Simulation summary

[DFT-HSE06] K2Li2PtO4 (C2/m, #12), -0.5% uniaxial strain along [001] (remark: without LO-TO splitting): ω_max(Γ) = 719 cm⁻¹
[PET-OMAD-S (machine-learned potential)] γ-Mg2GeO4, -1.5% uniaxial strain along [001] (remark: without LO-TO splitting): ω_max(Γ) = 753 cm⁻¹; vs observed: unstrained Mg2GeO4 (Fd-3m): highest zone-centre phonon = 777 cm⁻¹ (powder, Raman)
[DFT-r2SCAN] SrPbSb2O4Cl2 (Amm2, #38) (remark: without LO-TO splitting): ω_max(Γ) = 593 cm⁻¹
[PET-MAD-S 1.6 (machine-learned potential)] ordered Sn0.5Ge0.5 (C2/m, #12), at 2 GPa (remark: without LO-TO splitting): ω_max(Γ) = 272 cm⁻¹
[DFT-HSE06] MgAu2SiSe4 (Pmn2_1, #31) (remark: without LO-TO splitting): ω_max(Γ) = 435 cm⁻¹
[DFT-PBEsol] ordered Sn0.5Si0.125Ge0.375 (Pmm2, #25), +6.75% shear strain between [001] and [100] (remark: without LO-TO splitting): ω_max(Γ) = 334 cm⁻¹
[DFT-PBEsol] Hf4SnPbAs6 (I-42m), -0.8% biaxial strain in the (100) plane (remark: without LO-TO splitting): ω_max(Γ) = 248 cm⁻¹
[DFT-r2SCAN] AlCu3 (Pmmm) (remark: without LO-TO splitting): ω_max(Γ) = 303 cm⁻¹
[DFT-r2SCAN] ZnAl4As4S (R3m, #160) (remark: without LO-TO splitting): ω_max(Γ) = 452 cm⁻¹
[DFT-PBEsol] Ni6In5Sn (R32, #155), +1.5% shear strain between [0001] and [1-100] (remark: without LO-TO splitting): ω_max(Γ) = 234 cm⁻¹
[rVV10] GeH3Cl (Cmc2_1, #36) (remark: without LO-TO splitting): ω_max(Γ) = 2137 cm⁻¹
[SevenNet-0+D3(BJ) (machine-learned potential)] ordered In0.2Ga0.8P0.6As0.4 (R3m, #160), +1.5% uniaxial strain along [11-20], other dimensions held (remark: without LO-TO splitting): ω_max(Γ) = 351 cm⁻¹
[DFT-r2SCAN] Ga7PAs4Sb2 (R3m, #160) (remark: without LO-TO splitting): ω_max(Γ) = 354 cm⁻¹
[PBEsol+SOC] Y2Ge2O7 (C2/m, #12), +2% biaxial strain in the (001) plane, other dimensions held (remark: without LO-TO splitting): ω_max(Γ) = 899 cm⁻¹
[DFT (LDA)] CsCdBiBr6 (P312, #149) (remark: without LO-TO splitting): ω_max(Γ) = 167 cm⁻¹
[PET-MAD-S 1.6 (machine-learned potential)] Pb4SnS4Se (R-3m, #166), -1% biaxial strain in the (0001) plane (remark: without LO-TO splitting): ω_max(Γ) = 254 cm⁻¹
[PET-OMAD-S (machine-learned potential)] AlTaO4 (F-43m, #216) (remark: without LO-TO splitting): ω_max(Γ) = 1047 cm⁻¹
[MACE-MPA-0 (machine-learned potential)] ε-FeSi (P2_13, #198) (remark: without LO-TO splitting): ω_max(Γ) = 382 cm⁻¹; vs observed: highest zone-centre phonon = 454 cm⁻¹ (cubic B20, single crystal, 4 K, far-infrared reflectivity)
[DFT-r2SCAN] BaSr4N2Se2 (C2/m, #12) (remark: without LO-TO splitting): ω_max(Γ) = 380 cm⁻¹
[DFT-PBEsol] Ba2TiSnO6 (Fm-3m, #225) (remark: without LO-TO splitting): ω_max(Γ) = 751 cm⁻¹
[DFT-r2SCAN] TeO3 (R-3c), +1.5% uniaxial strain along [0001] (remark: without LO-TO splitting): ω_max(Γ) = 849 cm⁻¹
[MACE-MPA-0 (machine-learned potential)] Y3SbS2 (Immm) (remark: without LO-TO splitting): ω_max(Γ) = 235 cm⁻¹
[HSE06+D3] Zr3SeS5 (R3), -1% biaxial strain in the (0001) plane (remark: without LO-TO splitting): ω_max(Γ) = 342 cm⁻¹
[DFT-PBEsol] ordered LiNbSe1.5S0.5 (P3m1, #156), +3% uniaxial strain along [11-20] (remark: without LO-TO splitting): ω_max(Γ) = 413 cm⁻¹
[SevenNet-l3i5 (machine-learned potential)] PtAgCu (P3m1) (remark: without LO-TO splitting): ω_max(Γ) = 210 cm⁻¹
[DFT-HSE06] RbCa2Cl5 (Immm, #71), +1.2% shear strain between [010] and [100] (remark: without LO-TO splitting): ω_max(Γ) = 245 cm⁻¹
[DFT-HSE06] ScTaO4 (C2/c, #15) (remark: without LO-TO splitting): ω_max(Γ) = 832 cm⁻¹
[HSE06+D3] C3IN (P2_1/m, #11), at 3 GPa (remark: without LO-TO splitting): ω_max(Γ) = 2383 cm⁻¹
[DFT-r2SCAN] Li2HgBr4 (I-42m) (remark: without LO-TO splitting): ω_max(Γ) = 317 cm⁻¹
[DFT-HSE06] ordered AlAs0.5Sb0.5 (P-4m2, #115) (remark: without LO-TO splitting): ω_max(Γ) = 367 cm⁻¹
[N12] Sn6STe5 (P-3m1), -4.5% biaxial strain in the (10-10) plane (remark: without LO-TO splitting): ω_max(Γ) = 192 cm⁻¹
[DFT (LDA)] MgHf3N (Pm-3m, #221) (remark: without LO-TO splitting): ω_max(Γ) = 568 cm⁻¹